Computed values

HSE06 + spin-orbit coupling predicts that holes in CaBi2PdO6 (R3) has a 900 K Seebeck coefficient when doped to 1e+18 carriers per cubic centimeter of 789 μV/K, a 900 K Seebeck coefficient when doped to 1e+19 carriers per cubic centimeter of 590 μV/K, a 900 K Seebeck coefficient when doped to 1e+20 carriers per cubic centimeter of 393 μV/K and a 900 K Seebeck coefficient when doped to 1e+21 carriers per cubic centimeter of 205 μV/K.
r2SCAN meta-GGA predicts that double perovskite RuLuBa2O6 has an atomic volume of 14.2 Å^3/atom. Experiment gives RuLuBa2O6 (Fm-3m) a volume of 14.15 Å³/atom (diffraction).
r2SCAN and HSE06 predicts that Y2CuO4 (Cmce) has a maximum polar-mode LO frequency ω_LO of 651 cm-1.
r2SCAN meta-GGA predicts that SbB3O6 (C2) has an isotropic average of the electronic dielectric tensor of 3.20, a ⟨ε_static⟩ of 9.5, an average polar phonon energy of 70 meV and an average phonon energy ⟨ħω⟩ of 76 meV.
r2SCAN meta-GGA predicts that Ag3BiF7 (Cm) has a P_sp of 15.1 μC/cm², an upper limit of the energy barrier to polarisation reversal of 41.5 meV per atom, a polar double-well depth (upper bound) of 41.5 meV per atom, an upper bound on the ideal switching field of 43.6 MV/cm and an E_nonpolar − E_polar of 41.5 meV per atom.
r2SCAN meta-GGA gives AlPrO3 (R-3c, No. 167) a static k value of 23.6. When it is measured, the static permittivity is 23 (perovskite, ceramic, at microwave frequency).
r2SCAN + spin-orbit coupling gives conduction electrons in orthorhombic PbCsBr3 a 300 K Seebeck coefficient when doped to 1e+18 carriers per cubic centimeter of -559 μV/K, a 300 K Seebeck coefficient when doped to 1e+19 carriers per cubic centimeter of -361 μV/K, a 300 K Seebeck coefficient when doped to 1e+20 carriers per cubic centimeter of -169 μV/K and a 300 K Seebeck coefficient when doped to 1e+21 carriers per cubic centimeter of -32 μV/K.
HSE06 + spin-orbit coupling predicts that holes in Sr3(BO3)As (P63/mmc) has a 300 K Seebeck coefficient when doped to 1e+18 carriers per cubic centimeter of 689 μV/K, a 300 K Seebeck coefficient when doped to 1e+19 carriers per cubic centimeter of 491 μV/K, a 300 K Seebeck coefficient when doped to 1e+20 carriers per cubic centimeter of 292 μV/K and a 300 K Seebeck coefficient when doped to 1e+21 carriers per cubic centimeter of 92 μV/K.
r2SCAN meta-GGA gives ordered Cd0.5Zn0.5S (P-4m2, No. 115) (at a temperature of 600 K) a frequency ω at which the normalized cumulative κ_L of 100 nm grains reaches 50% of 53 cm-1 and a frequency ω at which the normalized cumulative κ_L of 100 nm grains reaches 90% of 115 cm-1.
HSE06 + spin-orbit coupling gives conduction electrons in BaP10 (Cmc21, No. 36) a 600 K Seebeck coefficient when doped to 1e+18 carriers per cubic centimeter of -715 μV/K, a 600 K Seebeck coefficient when doped to 1e+19 carriers per cubic centimeter of -517 μV/K, a 600 K Seebeck coefficient when doped to 1e+20 carriers per cubic centimeter of -320 μV/K and a 600 K Seebeck coefficient when doped to 1e+21 carriers per cubic centimeter of -132 μV/K.
r2SCAN+rVV10 gives InYTeS (R3m, No. 160) (remark: without LO-TO splitting) an ω_max(Γ) of 231 cm-1.
r2SCAN+rVV10 predicts that RhMn2S6 (C2/m, No. 12) (remark: has imaginary modes) has a softest phonon mode frequency (negative if unstable) of -111 cm-1 and a highest lattice vibrational frequency of 368 cm-1.
r2SCAN + spin-orbit coupling predicts that Be2Ge2As3P (C2) (remark: The undoped crystal's own electrons and holes change the coefficient by 10 μV/K or more up to 10¹⁸ per cm³ at 900 K, and the second set's often at heavier doping and lower temperature too. Those values hang on the gap, and on giving electrons and holes the same relaxation time. r2SCAN usually makes a gap too narrow. HSE06 gives these bands a gap of 1.24 eV) has an intrinsic thermopower along the most conductive direction at 600 K of 110 μV/K, an intrinsic thermopower along the most conductive direction at 900 K of 72 μV/K, a Seebeck coefficient S of the undoped material at 600 K along the axis of second-highest conductivity of -15 μV/K, a Seebeck coefficient S of the undoped material at 900 K along the axis of second-highest conductivity of 8 μV/K, an undoped Seebeck coefficient along the third-best conducting direction at 600 K of 75 μV/K and an undoped Seebeck coefficient along the third-best conducting direction at 900 K of 104 μV/K.
r2SCAN and HSE06 predicts that ZnCuF5 (P21/c, No. 14) has a band center of the strongest IR absorption of 574 cm-1, a maximum IR mode intensity of 313 km/mol, a total infrared intensity of 1915 km/mol and a maximum polar-mode LO frequency ω_LO of 642 cm-1.
HSE06 hybrid DFT gives RuInBa2O6 (Fm-3m, No. 225) an ion-clamped dielectric constant of 5.25, an optical index n of 2.29, a birefringence magnitude of 0.000, a below-gap reflectance of 0.154 and an electronic contribution to the polarizability of 19.4 Å³ per formula unit.
r2SCAN meta-GGA gives CrZn2N3 (Cmc21, No. 36) (at a temperature of 300 K) a phonon thermal conductivity in the a direction inside one 100 nm grain of 8.0 W/(m·K), a κ_L along b in a single 100 nm grain of 8.6 W/(m·K) and a c-axis κ_ph within one 100 nm crystallite of 9.4 W/(m·K).
r2SCAN+U predicts that wolframite-type MnMoO4 (P2/c) (at 600 K) has a phonon thermal conductivity in the a direction inside one 100 nm grain of 2.3 W/(m·K), a κ_L along b in a single 100 nm grain of 1.5 W/(m·K) and a c-axis κ_ph within one 100 nm crystallite of 3.5 W/(m·K).
r2SCAN meta-GGA predicts that CoPTe (Pmn21, No. 31) has a calculated electronic band gap E_g with SOC included of 0.00 eV.
r2SCAN meta-GGA predicts that AuCuY2O4 (P-6m2, No. 187) has a band center of the strongest IR absorption of 333 cm-1, a maximum IR mode intensity of 2649 km/mol, a total infrared intensity of 4759 km/mol and a maximum polar-mode LO frequency ω_LO of 729 cm-1.
r2SCAN+rVV10 predicts that Mn2TeS6 (C2/m, No. 12) (at a temperature of 600 K) has a phonon thermal conductivity of 4.6 W/(m·K), a lattice thermal conductivity κ_l in the absence of isotopic disorder of 4.6 W/(m·K), a lattice thermal conductivity at a grain size of 100 nm of 3.3 W/(m·K), a lattice thermal diffusivity α_L of 2.3 mm²/s, an isochoric heat capacity Cv of 1.95 MJ/(m³ K) and a C_v-weighted anharmonic phonon linewidth as % of frequency of 2.5.
r2SCAN+U gives KMnCl3 (P4/mbm) (remark: without LO-TO splitting) an ω_max(Γ) of 270 cm-1.
HSE06 + spin-orbit coupling gives positive charge carriers (holes) in Ba2PdAs2O8 (C2/m, No. 12) (remark: The holes are so heavy that they may hop rather than move in bands, which the calculation assumes) a 900 K Seebeck coefficient when doped to 1e+18 carriers per cubic centimeter of 800 μV/K, a 900 K Seebeck coefficient when doped to 1e+19 carriers per cubic centimeter of 602 μV/K, a 900 K Seebeck coefficient when doped to 1e+20 carriers per cubic centimeter of 403 μV/K and a 900 K Seebeck coefficient when doped to 1e+21 carriers per cubic centimeter of 200 μV/K.
r2SCAN+rVV10 predicts that BiInBa2O (P21/m, No. 11) has a gravimetric heat capacity at constant volume (298 K) of 0.193 J g⁻¹ K⁻¹.
r2SCAN meta-GGA gives IrSe2F (C2/m, No. 12) (at a temperature of 300 K) a median free path ℓ of the phonons that carry heat of 78 nm, a κ-weighted median phonon speed of 2.2 km s⁻¹ and a τ_median of heat-conducting phonons of 32 ps.